DFT-PBEsol gives Al2N3Y (space group P21/m) an E_form of -1.3 eV atom⁻¹.
DFT-PBEsol predicts that a two-dimensional (2D) nanosheet of S2Sb2SnTe2 (biaxially strained in plane by -1%) (remark: without LO-TO splitting) has a highest-frequency Γ mode without LO–TO splitting of 238 cm-1.
DFT (r2SCAN) gives Ag3Sn (space group P-6m2) (under 5 GPa) a V/N of 19 Å3/atom. In the lab, Ag3Sn (Pmmn) at ambient pressure shows a volume of 18.49 Å³/atom (diffraction).
GFN1-xTB (tight binding) gives WMo3S5Se3 (space group Pm) (+2% uniaxial strain along [010]) (remark: doubtful: it relaxed to a cell whose proportions differ from the given one's by over 8%) a V/N of 19 Å3/atom.
DFT-PBE gives Mo2S2Sb (space group P21/m) (ε_[001] = -3%, uniaxial) an average DOS within approximately ±0.2 eV of the Fermi level of 0.338 states/eV per atom, an E_strain of 4.623 meV per atom and a σ (uniaxial, tension positive) of -2.507 GPa.
LAK gives Nb2VN3 (space group P-6m2) (at 4 GPa) a theoretical E_gap of 0.0 eV.
SevenNet-l3i5 (machine-learned potential) predicts that CrN2Ta (space group P4/mmm) has a V/N of 10 Å3/atom.
PBE+U gives CsF7K2V (space group P4/mbm) an a-axis lattice constant of 8.288 Å and a length of lattice vector c of 5.831 Å.
DFT-PBEsol gives MgZn3Se4 (space group P3m1) a theoretical E_gap of 1.2 eV.
vdW-DF2 predicts that In4PSb3 (space group P3m1) (-0.8% biaxial strain in the (0001) plane) has a V/N of 37 Å3/atom.
LAK gives rock-salt SbSn (space group Fm-3m) (remark: doubtful) an average DOS within approximately ±0.2 eV of the Fermi level of 0.428 states/eV per atom.
DFT-PBE predicts that orthorhombic NiGe (space group Pnma) has an average DOS within approximately ±0.2 eV of the Fermi level of 0.297 states/eV per atom.
AM05 predicts that B1 CSi (remark: doubtful: it includes the strain energy of another functional's geometry) has an E_form of 0.4 eV atom⁻¹. In the lab, CSi (phase not stated) shows a formation enthalpy of -65.3 kJ/mol (298 K, marked uncertain).
DFT (r2SCAN) predicts that Cd2SSe (space group Cm) (50% unlike-species pairs, Cm ordering) has an E_form of -0.8 eV atom⁻¹.
PET-OMAD-S (machine-learned potential) predicts that Al10TiW (space group P312) (ε_[0001] = -3%, uniaxial) has a V/N of 15 Å3/atom.
DFT-PBE predicts that BiO6Pb2Ta (space group Fm-3m) has a density ρ of 9.415 g/cc, a mean nearest-neighbour (NN) spacing of 2.234 Å, an a-axis lattice constant of 8.596 Å and an average of the 6 shortest interatomic distances from the Bi site of 2.305 Å.